1. Bi$_{2}$Mg$_{2}$Sr [P-3m1, No. 164]: DFT-HSE06 computed E$_{g}$ 1.1 eV
2. GaZnAsTe [Cc, No. 9]: DFT-HSE06 computed E$_{g}$ 1.6 eV
3. NiLi$_{4}$N$_{2}$ [Immm, No. 71]: DFT-r2SCAN computed E$_{g}$ 1.0 eV
4. MnRb$_{2}$Cl$_{4}$ [I4/mmm, No. 139]: DFT-HSE06 computed E$_{g}$ 5.3 eV
5. GaZn$_{2}$PN$_{4}$ [I-42m, No. 121]: DD-r2SCANH with spin-orbit coupling computed E$_{g}$ 3.9 eV
6. antiperovskite Sr$_{3}$SbN: DFT-HSE06 computed E$_{g}$ 1.0 eV [experimental value: band gap = 1.15 eV (powder, diffuse reflectance)]
7. Mn$_{3}$GeN$_{4}$ [I-42m, No. 121]: DFT-r2SCAN computed E$_{g}$ 0.0 eV
8. Sn$_{5}$Pb$_{4}$Cs$_{4}$ [I4mm, No. 107]: DFT-r2SCAN computed E$_{g}$ 1.5 eV
9. NbPrBa$_{2}$O$_{6}$ [R-3, No. 148]: GW (G₀W₀@r2SCAN) (remark: 4f levels left out) computed E$_{g}$ 5.1 eV
10. CaCu4P2 [R-3m]: r2SCAN+rVV10 computed E$_{g}$ 0.0 eV
11. CaPtO3 [Cmcm]: DFT-HSE06 computed E$_{g}$ 3.1 eV
12. RaB$_{2}$O$_{3}$F$_{2}$ [P321, No. 150]: DFT-HSE06 computed E$_{g}$ 8.2 eV
13. YAuTe2 [Pnnm]: DFT-HSE06 computed E$_{g}$ 1.5 eV
14. rhombohedral SnTe: optB86b-vdW computed E$_{g}$ 0.1 eV [experimental value: SnTe (phase not stated): band gap = 0.3 eV (4.2 K, direct, band order inverted at L)]
15. MgZn2-type Mg$_{2}$Yb: DFT-r2SCAN computed E$_{g}$ 0.0 eV
16. SiAs$_{2}$S$_{5}$ [C2, No. 5], start: r²SCAN: GW (G₀W₀@r2SCAN) computed E$_{g}$ 4.0 eV
17. quadruple perovskite Mn$_{4}$Cu$_{3}$LaO$_{12}$: DFT-r2SCAN computed E$_{g}$ 0.0 eV
18. TlCd2AuTe3 [P63/mmc]: DFT-HSE06 computed E$_{g}$ 0.0 eV
19. KTcO$_{5}$P [Pna2$_{1}$, No. 33]: DFT-r2SCAN computed E$_{g}$ 1.4 eV
20. Ta$_{2}$CaO$_{6}$ [R3, No. 146]: r2SCANh computed E$_{g}$ 4.3 eV [experimental value: Ta2CaO6 (phase not stated): band gap = 4.0 eV]
21. La$_{2}$Ca$_{4}$SiTe$_{5}$ [P-3m1, No. 164]: DFT-HSE06 computed E$_{g}$ 0.4 eV
22. NiAg$_{2}$Cl$_{6}$ [C2/m, No. 12]: DFT-HSE06 computed E$_{g}$ 0.2 eV
23. Li2InAlS4 [I-4], start: r²SCAN: GW (G₀W₀@r2SCAN) computed E$_{g}$ 4.8 eV
24. ZnO$_{2}$H$_{2}$ [Cm, No. 8]: DFT-HSE06 computed E$_{g}$ 4.0 eV
25. AlScCO [P6$_{3}$mc, No. 186]: DFT-HSE06 computed E$_{g}$ 2.2 eV
26. BaMg5Sb4 [P-3m1]: HSEsol computed E$_{g}$ 0.8 eV
27. VSc$_{2}$Si$_{2}$ [Immm, No. 71]: DFT-PBE computed E$_{g}$ 0.0 eV
28. CuFeSrAs$_{2}$ [I-4m2, No. 119]: DFT-r2SCAN computed E$_{g}$ 0.0 eV
29. Co$_{9}$Cl [I4/mmm, No. 139]: DFT-PBE computed E$_{g}$ 0.0 eV
30. CdBa$_{2}$Te$_{2}$Cl$_{2}$ [P-4m2, No. 115]: DFT-HSE06 computed E$_{g}$ 2.2 eV
31. Cs2LiLaBi2 [P42/nmc]: DFT-r2SCAN computed E$_{g}$ 1.5 eV
32. TiRbCl$_{3}$ [R-3c, No. 167]: r2SCAN+U+rVV10 computed E$_{g}$ 1.9 eV